DFT results

formula, symmetry, system, functional, calculated Eg^dir [eV], measured
TlBaSb, P6_3mc, "(10-10) surface plane, 8.4 Å film", HSE, 0.734, -
CuYS2, P3m1, "(11-20) surface plane, 7.7 Å film", HSE, 2.874, -
SrHN, I4mm, "(100) surface, 9.4 Å film", HSE, 1.128, -
TiNa2O3, -, "(001) slab, about 8 Å thick", HSEsol, 4.891, -
Cs2TiClBr5, I4mm, "(100) surface, 7.5 Å film", HISS+SOC, 3.447, -
Cu2GeSSe2, Cmc2_1, "(100) surface plane, 11.5 Å film", HSEsol+SOC, 1.422, -
HfTe5 (hafnium pentatelluride), Cm, "2D slab, 1 layer", N12-SX, 1.050, "bulk HfTe5 (Cmcm): band gap = 0.03 eV (single crystal, Arrhenius fit of resistivity)"
imiterite (HgAg2S2), -, "(010) surface plane, 11.8 Å film", r²SCAN+D3(BJ)-ATM, 0.866, -
KAuO2, Cmcm, "(100) surface, 4.3 Å film", r²SCAN+D4, 2.306, -
MgCd2STe2, P3m1, "(11-20) surface, 4.4 Å film", SG4, 2.396, -
SrTeO4 (strontium tellurate), C2/c, "(001) surface plane, 4.1 Å film", HSE, 3.288, -
Hg2NaKBr6, R-3, -, HSE12+SOC, 3.441, -
PdCs2Te2, Immm, "(100) surface plane, 8.1 Å film", DFT-LDA, 0.283, -
Al3GaInSb5, Cm, -, HSE, 1.400, -
SnInBr3, R3c, "(11-20) surface plane, 8.0 Å film", r²SCAN, 2.624, -
ZnBe3O4, I-42m, -, HSE, 6.374, -